Simulation summary

r2SCAN with HSE06 band edges predicts that the point defect Li_Cd in MgCdO2 (No. 166) (in the growth regime where the defect forms most readily) has a defect formation energy E^f for a mid-gap Fermi level of 0.54 eV.
r2SCAN+rVV10 gives BaN (P-1) an E_f of -0.66 eV/atom.
r2SCAN + spin-orbit coupling predicts that Ba3Sr3Sb2N2 (No. 194) (remark: The undoped crystal's own electrons and holes change the coefficient by 10 μV/K or more up to 10¹⁸ per cm³ at 900 K, and the second set's often at heavier doping and lower temperature too. Those values hang on the gap, and on giving electrons and holes the same relaxation time. r2SCAN usually makes a gap too narrow. HSE06 gives these bands a gap of 1.25 eV) has a thermoelectric power of the undoped crystal parallel to the a axis at 600 K of -25 uV/K.
r2SCAN + spin-orbit coupling gives ZrTi2Fe9 (No. 166) a Zr orbital moment for magnetization along the c axis of -0.020 Bohr magnetons, a Ti orbital moment for magnetization along the c axis of -0.020 Bohr magnetons and a μ_orb of Zr (spins ∥ a) of -0.013 Bohr magnetons.
r2SCAN with HSE06 band edges gives the point defect Zn_i in MgZn7O8 (No. 8) (in the growth regime where the defect forms most readily) (remark: further charges may be stable) a defect formation energy E^f for a mid-gap Fermi level of 0.93 eV.
HSE06 with a spin-orbit shift gives a BiITe/WSi2N4 heterobilayer a calculated band gap Eg of the bottom layer of 2.730 eV and a calculated band gap Eg of the top layer of 0.974 eV.
r2SCAN + spin-orbit coupling gives BaSrTiSe4 (No. 11) a ratio of electrical conductivity to relaxation time at 900 K without doping of 3.9e-05 ×10¹⁸ per Ω m s.
r²SCAN gives SrYCuS3 (No. 63) a hole effective mass including the polaron correction of 1.5 m0.
r2SCAN+rVV10 predicts that C4H8Cl2CoO2 (No. 15) (at a temperature of 300 K) has an a-axis lattice thermal conductivity of a single 100 nm grain of 0.57 W/m-K, a κL along b in a single 100 nm grain of 0.84 W/m-K and a lattice thermal conductivity κL of an individual 100 nm crystallite along the c axis of 0.91 W/m-K.
HSE06 + spin-orbit coupling gives Sr2CuZn2P3 (No. 194) a c-axis electrical conductivity per relaxation time σ/τ of the undoped material at 600 K of 0.0017 ×10¹⁸ per Ω m s.
r²SCAN predicts that La4GeBi (P21/m) has a Ge-site Vzz of 4.80 ×10²¹ V/m², a ηQ(Ge) of 0.98, a magnitude of e²qQ/h at the Ge site of 22.7 MHz, a highest Ge NQR frequency of 3.48 MHz, a Bi-site Vzz of 21.6 ×10²¹ V/m² and a ηQ(Bi) of 0.24.
r²SCAN predicts that Sr2Ir2Si2B (No. 12) has a magnitude of e²qQ/h at the Ir site of 127 MHz and a highest Ir NQR frequency of 63.8 MHz.
GW (G0W0@r2SCAN) gives SrZn2O3 (No. 71) a calculated band-gap energy of 3.64 eV.
r2SCAN+rVV10 gives K5OBr2 (No. 11) an E_f of -1.37 eV/atom.
r2SCANh predicts that TiFe (Pm-3m) has an E_f of -0.14 eV/atom. As measured, it has a formation enthalpy of -45 kJ/mol, or -0.2332 eV/atom (298 K, solution calorimetry in liquid Al).
r²SCAN gives Ba2SrCaNi (No. 123) a Ni-site Vzz of -2.08 ×10²¹ V/m², a ηQ(Ni) of 0.00, a magnitude of e²qQ/h at the Ni site of 8.13 MHz and a highest Ni NQR frequency of 4.07 MHz.
r2SCAN+rVV10 gives Zn(0001) on HfSiO4(101) (zircon structure) (remark: this method failed a lab check: a work of adhesion's change between two substrates) a contact angle of 74 degrees.
r2SCAN + spin-orbit coupling gives FeRu2Al3 (No. 123) a μ_orb of Fe (spins ∥ a) of 0.054 Bohr magnetons and a μ_orb of Ru (spins ∥ a) of 0.010 Bohr magnetons.
HSE06 predicts that SrBiTeO6 (No. 163) has a calculated band-gap energy of 0.97 eV.
r²SCAN gives Ca2AuGe (No. 123) a magnitude of e²qQ/h at the Au site of 55.9 MHz and a highest Au NQR frequency of 27.9 MHz.
G0W0@r2SCAN, plus r2SCAN's shift by spin-orbit coupling gives cubic Ag2MoO4 (geometry: r2SCAN) a calculated Eg (direct) of 3.84 eV. As measured, Ag2MoO4 (Fd-3m) has an optical gap of 3.38 eV (the highest of five samples, the lowest being 3.30 eV, at an unstated temperature, by diffuse reflectance, on a powder).
r²SCAN gives Pd2Pt4Cu (No. 12) a ηQ(Pd) of 0.02.
HSE06 gives orthorhombic Ru2Ge3 an undoped conductivity σ along lattice vector a divided by scattering time τ at 600 K of 0.0014 ×10¹⁸ per Ω m s, an undoped conductivity σ along lattice vector a divided by scattering time τ at 900 K of 0.041 ×10¹⁸ per Ω m s, an undoped electrical conductivity over relaxation time along the b axis at 600 K of 0.0031 ×10¹⁸ per Ω m s, an undoped electrical conductivity over relaxation time along the b axis at 900 K of 0.089 ×10¹⁸ per Ω m s, a c-axis electrical conductivity per relaxation time σ/τ of the undoped material at 600 K of 0.0013 ×10¹⁸ per Ω m s and a c-axis electrical conductivity per relaxation time σ/τ of the undoped material at 900 K of 0.037 ×10¹⁸ per Ω m s.
r2SCAN+rVV10 shifted to the HSE06 gap gives Ba2N2Se (No. 15) an α_dir(589 nm) of 35 per μm.
r²SCAN predicts that the 197Au Mössbauer spectrum of NaAuO2 (No. 63) has a Mössbauer quadrupole splitting of gold of -0.90 mm/s, an Au-site Vzz of -7.86 ×10²¹ V/m² and a ηQ(Au) of 0.69.
r2SCAN + spin-orbit coupling predicts that MnRh5Pt2 (No. 139) has a magnetocrystalline anisotropy energy per unit volume of 0.22 MJ/m³ and an E_MCA of 0.15 meV per magnetic atom.
G0W0@r2SCAN, plus r2SCAN's shift by spin-orbit coupling predicts that CsCuS6 (No. 2) (r2SCAN+rVV10 optimized structure) has a calculated band-gap energy of 2.20 eV. Experimentally, it has a band gap of 2.2 eV.
r2SCAN with HSE06 band edges predicts that interstitial Ba in BaTa2O6 (P-31m) (in the growth that favours it most) (remark: further charges may be stable) has a formation energy E_f of the defect with charge +1 for a Fermi level at the top of the valence band of -0.31 eV.
r²SCAN predicts that Ni0.61Zr0.21Hf0.18 amorphous alloy (remark: a learned potential made the glass; the density missed its lab check) has a Young's modulus of 89.814 GPa, a mean coordination by solid-angle shells of 11.977 and a mean bond length by solid-angle shells of 2.752 Å.
r²SCAN predicts that the point defect V_Al⁰ in Heusler ScPd2Al (No. 225) (aluminum-rich environment) (remark: ends as Pd on Al's site beside a vacancy of Pd) has a net magnetic moment change Δμ of 0.0 Bohr magnetons.
DD-RSH-CAM predicts that the point defect V_Te in YCuTe2 (No. 156) (on the 1b lattice site, (x, y, z) = (1/3, 2/3, 0.75)) (remark: further charges may be stable) has a (0/+2) CTL above the VBM of 0.22 eV and a (0/+2) CTL below the CBM of 0.98 eV.
r²SCAN predicts that Zr2V3Pt (No. 194) has a Pt-site Vzz of -14.6 ×10²¹ V/m² and a ηQ(Pt) of 0.01.